With DFT-PBE, we obtain for NaTl-type LiCd in Fd-3m a density of states within about 0.2 eV of the Fermi level of 0.341 states/eV per atom and a mean Fermi velocity of 10.12 10⁵ m/s.
With DFT-PBE, we obtain for Ta2W2Mo in I4mm (+3% biaxial strain in the (001) plane, other dimensions held) (remark: doubtful: the differences between the cells may be largely numerical noise or rounding) a density of states within about 0.2 eV of the Fermi level of 0.564 states/eV per atom.
Calculations on RuCoNiSi6 in P3m1 (-1% uniaxial strain parallel to [11-20]) with DFT-PBE yield a density of states within about 0.2 eV of the Fermi level of 0.373 states/eV per atom, an energy relative to the unstrained cell of 0.637 meV/atom and a uniaxial stress, positive in tension of -1.235 GPa.
Calculations on Cs2CuF6 in Fm-3m (-2% uniaxial strain along [111]) with vdW-DF-cx yield a density of states within about 0.2 eV of the Fermi level of 0.946 states/eV per atom and a largest spin moment on one atom of 0.000 μB.
With vdW-DF-cx, we obtain for A15 Nb3Au a density of states within about 0.2 eV of the Fermi level of 1.449 states/eV per atom.
Calculations on CuPd5P2As2 in Fmm2 (+2.4% equibiaxial strain in (010)) with rev-vdW-DF2 yield a density of states within about 0.2 eV of the Fermi level of 0.650 states/eV per atom.
With DFT-PBEsol, we obtain for TiPdGe in P-62m (on the lattice of TiCoGe) a density of states within about 0.2 eV of the Fermi level of 0.565 states/eV per atom.
Calculations on NaCl-type LaSb (+0.5% equibiaxial strain in (001)) with DFT-r2SCAN (remark: doubtful) yield a density of states within about 0.2 eV of the Fermi level of 0.068 states/eV per atom.
With DFT-PBEsol, we obtain for MnCoAs4 in P2/m a density of states within about 0.2 eV of the Fermi level of 0.420 states/eV per atom, a spin polarisation near the Fermi level of -59.11 % and a largest spin moment on one atom of 0.619 μB.
Calculations on Ti3Ag in Pm-3n with DFT-PBEsol (remark: doubtful: the average over energy may be far from the value at the Fermi level itself, and can even change the other way) yield a density of states within about 0.2 eV of the Fermi level of 1.187 states/eV per atom.
With DFT (LDA), we obtain for CoNi2Si6 in Immm (-1% uniaxial strain along [010]) a density of states within about 0.2 eV of the Fermi level of 0.156 states/eV per atom.
Calculations on VMoS4 in P-6m2 (constrained to the TaMoS4 lattice) with PBE+D3(BJ) yield a density of states within about 0.2 eV of the Fermi level of 0.268 states/eV per atom, a spin polarisation near the Fermi level of -51.88 % and a largest spin moment on one atom of 0.759 μB.
With DFT-PBEsol, we obtain for PtNi3SiGe3 in Pm a density of states within about 0.2 eV of the Fermi level of 0.315 states/eV per atom.
Calculations on PtHg2GaPb2 in R-3m (under +3% shear between [0001] and [11-20]) with DFT-PBE yield a density of states within about 0.2 eV of the Fermi level of 0.380 states/eV per atom, an energy relative to the unstrained cell of 0.969 meV/atom and a shear stress of 0.404 GPa.
Calculations on TaWMoS6 in P3m1 (-0.75% biaxial strain in the (0001) plane) with r²SCAN+D3(BJ) yield a density of states within about 0.2 eV of the Fermi level of 0.251 states/eV per atom, an energy relative to the unstrained cell of 1.895 meV/atom and a mean in-plane stress, positive in tension of -2.262 GPa.
Calculations on TiMoN2 in P63/mmc with DFT-PBEsol yield a density of states within about 0.2 eV of the Fermi level of 0.590 states/eV per atom.
Calculations on CdAgCu in Imma (-1% biaxial strain in the (010) plane) with DFT-PBEsol yield a density of states within about 0.2 eV of the Fermi level of 0.338 states/eV per atom, an energy relative to the unstrained cell of 1.175 meV/atom and a mean in-plane stress, positive in tension of -1.303 GPa.
With DFT-PBE, we obtain for Mn2AlB2 MAB phase in Cmmm (+2.4% uniaxial strain along [100]) a density of states within about 0.2 eV of the Fermi level of 0.530 states/eV per atom, a spin polarisation near the Fermi level of 29.85 %, a largest spin moment on one atom of 0.405 μB, an energy relative to the unstrained cell of 5.628 meV/atom and a uniaxial stress, positive in tension of 8.314 GPa. When unstrained Mn2AlB2 (Cmmm) is measured, the ordered moment is 0.71 μB (for Mn, 1.6 K, neutron powder diffraction).
Calculations on InAlNAs in P3m1 (constrained to the InGaNAs lattice) with DFT-PBEsol yield a density of states within about 0.2 eV of the Fermi level of 0.109 states/eV per atom.
Calculations on HfNb3N4 in Pmm2 with DFT (LDA) yield a density of states within about 0.2 eV of the Fermi level of 0.354 states/eV per atom.
Calculations on LaFe2 in Fd-3m (collinear AFM, moments changing sign from one (001) plane to the next) with DFT (LDA) yield a density of states within about 0.2 eV of the Fermi level of 2.106 states/eV per atom, a largest spin moment on one atom of 1.106 μB and a spin polarisation near the Fermi level of -0.17 %.
Calculations on MoGeSi in Cmmm (+2.4% uniaxial strain along [001]) with DFT-r2SCAN (remark: doubtful) yield a density of states within about 0.2 eV of the Fermi level of 0.092 states/eV per atom.
Calculations on Ti3TaSi4 in Pmmm (uniaxial [001] strain of -3.6%, laterally clamped) with optB88-vdW yield a density of states within about 0.2 eV of the Fermi level of 0.560 states/eV per atom.
With DFT-PBEsol, we obtain for BaCaFe2O6 in P4/mmm (spins alternating (001) planes) (remark: doubtful) a density of states within about 0.2 eV of the Fermi level of 0.253 states/eV per atom.
Calculations on HfW2MoN4 in P3m1 (+3% shear strain between [1-100] and [11-20]) with AM05 yield a density of states within about 0.2 eV of the Fermi level of 0.359 states/eV per atom.
Calculations on ReSSe in R3m with rev-vdW-DF2 yield a density of states within about 0.2 eV of the Fermi level of 0.752 states/eV per atom, a mean Fermi velocity of 3.231 10⁵ m/s, a shear modulus (Hill average) of 26.08 GPa, a Young's modulus (Hill average) of 66.32 GPa, an elastic constant C11 of 127.2 GPa and an elastic constant C12 of 11.05 GPa.
With DFT-PBEsol, we obtain for SrBeTiPb2 in P4/nmm (remark: doubtful) a density of states within about 0.2 eV of the Fermi level of 0.719 states/eV per atom and a largest spin moment on one atom of 0.770 μB.
With DFT-PBEsol, we obtain for Ba2OsCdC6 in Fm-3m a density of states within about 0.2 eV of the Fermi level of 0.576 states/eV per atom.
Calculations on In3Sn2 in Fmmm (+0.8% equibiaxial strain in (001)) with DFT-PBE yield a density of states within about 0.2 eV of the Fermi level of 0.509 states/eV per atom.
With DFT-PBEsol, we obtain for FePtPd2 in Fm-3m a density of states within about 0.2 eV of the Fermi level of 0.824 states/eV per atom, a mean Fermi velocity of 2.966 10⁵ m/s, a spin polarisation near the Fermi level of -20.55 % and a largest spin moment on one atom of 3.172 μB.
Calculations on LiTi3O4 in Cmmm (pressurized to 5 GPa) with DFT-PBE yield a density of states within about 0.2 eV of the Fermi level of 0.441 states/eV per atom.
Calculations on PdSnSb2 in R3m (under +2.25% shear between [11-20] and [1-100]) with WC yield a density of states within about 0.2 eV of the Fermi level of 0.407 states/eV per atom and a mean Fermi velocity of 7.044 10⁵ m/s.